We ran DFT-r2SCAN on rhombohedral Sr2BiNbO6 (space group R3) and found that its length of lattice vector a is 5.883 Å and its lattice parameter c is 15.53 Å. We ran DFT-r2SCAN on a nitrogen substitutional on sulfur in cubic MnNi3S4 (space group P-43m) (1/16 substitution) and found that its DOS within ~0.4 eV of EF is 0.574 states/eV per atom. We ran DFT-PBEsol on tetragonal HfTi2Si2 (space group P4/mbm) and found that its DOS within ~0.2 eV of EF is 0.757 states/eV per atom. When monoclinic Pt2Cu5 (space group C2/c) is calculated with MEAM (force field) (remark: without LO-TO splitting), the highest phonon wavenumber at q = 0 (without LO–TO splitting) is 202 cm⁻¹. When neutral interstitial antimony in trigonal In7AlAs3Sb5 (space group P3m1) (48-atom simulation cell, with respect to the elemental phases) is calculated with r2SCAN+D4, the formation energy is 2.4 eV. When a pyroxene-type BiGaO3(001) slab (9.9 Å thick film) is calculated with DFT-r2SCAN, the specific surface energy is 1.4 J/m². We ran HSE06+D3 on a nanosheet of trigonal YHBrI (space group P-3m1) (3-layer slab) and found that its thickness d from the bottommost to the topmost atom is 19.13 Å and its average interlayer distance d is 7.564 Å. We ran DFT-PBEsol on a neutral Ir vacancy in HfZrIr4Zn2 (space group P4/mmm) (32-atom cell) and found that its DOS within ~0.4 eV of EF is 0.270 states/eV per atom. When a germanium substitutional on bismuth (site 3 of 3) in monoclinic BiTeO4 (space group C2) (1/4 substitution) is calculated with DFT-HSE06, the calculated energy separation between the highest filled and lowest empty states is 1.222 eV, the total magnetization of the cell is 1 Bohr magnetons and the largest single-site spin moment (m_max) is 0.260 Bohr magnetons. We ran DFT-r2SCAN on monoclinic GaAl3N2As2 (space group Pm) and found that its DOS within ~0.4 eV of EF is 0.031 states/eV per atom. When monoclinic Al8As3PSb4 (space group C2) is calculated with DFT-HSE06, the average volume per atom is 26 Å³/atom. Experiment gives undoped Mg2SiO4 (forsterite, Pnma) a band gap of 8.4 eV (single crystal). When a palladium substitutional on silicon in trigonal Mg2SiO4 (space group P-3m1) (1/6 substitution) is calculated with DFT-PBEsol (remark: doubtful), the calculated width of the largest electronic gap close to EF is 1.491 eV. We ran DFT-PBEsol on a monoclinic Cs2HfCl4Br2(110) slab (space group C2/m) (12.7 Å thick film) and found that its calculated Eg (direct) is 3.717 eV. When a trigonal In3AlSb4(11-20) slab (space group P3m1) (6.8 Å thick film) is calculated with DFT-r2SCAN, the EA is 4.3 eV. When a cubic TiCoNiZn(110) slab (space group F-43m) (6.1 Å thick film) is calculated with DFT (LDA), the DOS within ~0.2 eV of EF is 0.850 states/eV per atom. When Cu2ZnSnSe4 (I-4) is measured, the band gap is 1.0 eV. When kesterite Cu2ZnSnSe4 (space group I-4) is calculated with B1WC (remark: doubtful), the calculated width of the largest electronic gap close to EF is 0.656 eV. When a nanosheet of orthorhombic InSbTe3 (space group Pnma) (3-layer slab) is calculated with DFT (LDA), the EA is 4.7 eV. We ran DFT-PBEsol on a tellurium substitutional on sulfur (5-fold site) in monoclinic CsLiMgS2 (space group C2/m) (1/12 substitution) and found that its energy of substitution is 1.5 eV. We ran DFT-HSE06 on a neutral strontium vacancy (next to 5 Ga and 3 Ir) in monoclinic Sr2IrGa2 (space group C2/m) (30-atom simulation cell, with respect to the elemental phases) (remark: doubtful: it includes the strain energy of another functional's geometry) and found that its formation energy is 2.2 eV. When a monoclinic Ga3BNAs3(010) slab (space group Cm) (5.5 Å thick film) is calculated with DFT-r2SCAN, the calculated bandgap is 0.4 eV. When an indium substitutional on tin (site 2 of 2) in orthorhombic SnSiGe2 (space group Pmc2_1) (1/8 substitution) is calculated with DFT (LDA), the calculated energy separation between the highest filled and lowest empty states is 0.000 eV. When monoclinic SrYCuSe3 (space group P2_1/m) is calculated with DFT-r2SCAN, the average electron effective mass is 0.50 m₀. Measurements on Cu2O (cuprite, Pn-3m) find an electron affinity of 3.3 eV (approximate). We ran r2SCAN+D3(BJ)-ATM on the (101) surface of Cu2O (space group P43212) (10.5 Å film) (remark: doubtful: the cells may differ in a second way, such as a distortion that only some of them made, so their differences needn't come from the stated change) and found that its EA is 4.6 eV. We ran SevenNet-l3i5 (machine-learned potential) on LaPd2Ga (space group R-3m) and found that its heat of formation is -0.8 eV atom⁻¹.